Ga<sub>2</sub>AlP<sub>2</sub>As (11-20) surface (P3m1), film 7.9 angstroms in thickness / HSE06@PBE / ionization energy 5.8 eV
HfZrTi2O8 (Imm2), (100) surface, 10.1 Å film / PBE / ionization energy 7.1 eV
tetragonal zirconium oxide (1 0 0) surface, film 9.0 angstroms in thickness / PBEsol / ionization energy 5.1 eV
YScInN<sub>3</sub> (1 0 0) surface (C2/m), film 9.8 angstroms in thickness / PBEsol / ionization energy 3.3 eV
romarchite (stannous oxide), atomically thin sheet, 1L / LDA / ionization energy 5.7 eV; vs experimental value: SnO (P4/nmm): ionisation energy 4.65 eV (film, p-type, measured in air, photoelectron spectroscopy in air)
α-aluminium oxide (0001) surface (R-3c), film 8.7 angstroms in thickness / r²SCAN+D4 / ionization energy 6.9 eV
rutile HfO2 (P42/mnm), (100) surface, 12.0 Å film / PBE / ionization energy 7.6 eV
Li<sub>2</sub>NbBiO<sub>6</sub> (11-20) surface (R-3), film 5.2 angstroms in thickness / HSE03 / ionization energy 7.7 eV
ordered Cd<sub>0.5</sub>Zn<sub>0.5</sub>Te (11-20) surface (P3m1), film 8.8 angstroms in thickness / r²SCAN / ionization energy 5.6 eV
ordered Sc<sub>0.5</sub>Al<sub>0.5</sub>N (11-20) surface (R3m), film 6.5 angstroms in thickness / LDA / ionization energy 4.6 eV
cubic argentous oxide (1 1 1) surface (Pn-3m), film 10.9 angstroms in thickness / LDA / ionization energy 5.4 eV
SnS (tin(II) sulfide) (Pnma), (0 1 0) surface plane, film 8.1 angstroms in thickness / HSE06 / ionization energy 5.5 eV; vs experimental value: SnS (Pnma): ionisation energy 4.71 eV (single crystal, 300 K, XPS)
cuprite (dicopper oxide), (1 1 1) surface plane, film 7.3 angstroms in thickness / PBE+U / ionization energy 5.0 eV; vs experimental value: ionisation energy 5.62 eV (cuprite, simple cubic, (111) face, 300 K, photoemission with 6 eV laser light)
BaBiO<sub>2</sub>Cl (1 0 0) surface (Cmcm), film 11.6 angstroms in thickness / r²SCANh / ionization energy 6.7 eV
TiPtSiGe (1 0 0) surface (Pmn2<sub>1</sub>), film 3.6 angstroms in thickness / r²SCAN / ionization energy 4.2 eV
rhombohedral aluminium carbide (11-20) surface, film 6.6 angstroms in thickness / r²SCAN / ionization energy 4.9 eV